According to PBEsol, Hg3Cu6As4S12 in R3, no. 146 (+3% uniaxial deformation along [0001]) (remark: without LO-TO splitting) has a highest Γ-point phonon frequency of 365 cm⁻¹. According to MACE-MPA-0+D3(BJ) (machine-learned potential), GaAl6P7 in Cm (remark: without LO-TO splitting) has a highest Γ-point phonon frequency of 452 cm⁻¹. At the PBE level, KIn2Cl3 in Immm (remark: without LO-TO splitting) shows a highest Γ-point phonon frequency of 128 cm⁻¹. At the PBEsol level, Fe2CrHf in P4/mmm, no. 123 (remark: without LO-TO splitting) shows a highest Γ-point phonon frequency of 279 cm⁻¹. At the PBEsol level, a 2D sheet of C (ε_biax = +0.8% in plane) (remark: without LO-TO splitting) shows a highest Γ-point phonon frequency of 1536 cm⁻¹. According to PET-OMat-S (machine-learned potential), W4Nb3 in Cm, no. 8 (remark: without LO-TO splitting) has a highest Γ-point phonon frequency of 236 cm⁻¹. At the r²SCAN level, Si-I (remark: without LO-TO splitting) shows a highest Γ-point phonon frequency of 518 cm⁻¹. Experiment gives Si (Fd-3m) a highest zone-centre phonon of 520 cm⁻¹ (Raman scattering). At the PBEsol level, chalcopyrite GaCuSe2 (remark: without LO-TO splitting) shows a highest Γ-point phonon frequency of 244 cm⁻¹. In the lab, it shows a highest zone-centre phonon of 257 cm⁻¹ (polarised infrared reflectivity). According to LDA, Ce3Ga in Pm-3m (remark: without LO-TO splitting) has a highest Γ-point phonon frequency of 145 cm⁻¹. At the vdW-DF level, WNbTe4 in P-6m2, no. 187 (remark: without LO-TO splitting) shows a highest Γ-point phonon frequency of 233 cm⁻¹. According to PET-OMAD-S (machine-learned potential), Pt2RuTe6 in C2/m, no. 12 (remark: without LO-TO splitting) has a highest Γ-point phonon frequency of 198 cm⁻¹. According to PBE, ordered Al1.5Ga0.5S3 in R3, no. 146 (remark: without LO-TO splitting) has a highest Γ-point phonon frequency of 385 cm⁻¹.